When scheelite YNbO₄ is calculated with DFT-HSE06, the volume per atom is 12.3 Å^3/atom. Experiment gives YNbO4 (C2/c) a volume of 12.36 Å³/atom (diffraction).

We ran PET-OMAD-S (machine-learned potential) on TaNbC2 (P4/mmm) and found that its volume per atom is 11.0 Å^3/atom.

We ran DFT-HSE06 on a (010)-oriented surface of Ti₃Pt₂PdZn₂Al (Amm2) (19.3 Å film) and found that its calculated bandgap energy is 0.00 eV.

We ran AM05 on the neutral Ge vacancy (site 1 of 2) in RbKZnGe (Amm2) (32-atom cell) and found that its highest spin magnetic moment among all atomic sites is 0.000 Bohr magnetons.

We ran DFT-HSE06 on the neutral Mo vacancy in TiMoGe₄ (C2/m) (36-atom cell, from the pure elements) (remark: doubtful: it includes the strain energy of another functional's geometry) and found that its formation energy E_f is 3.20 eV.

When a (110)-oriented surface of Zr₃Au (P4/mmm) (9.0 Å film) is calculated with HISS+SOC, the electronic density of states near the Fermi level (within about 0.2 eV) is 0.914 states/eV per atom.

We ran DFT-PBEsol on Sr4CaBi2O2 (P4/mmm) and found that its bulk elastic modulus is 47 GPa.

When a (11-20)-oriented surface of Mn₂SnF₆ (P-31m) (8.3 Å film) is calculated with DFT-HSE06, the highest spin magnetic moment among all atomic sites is 4.427 Bohr magnetons.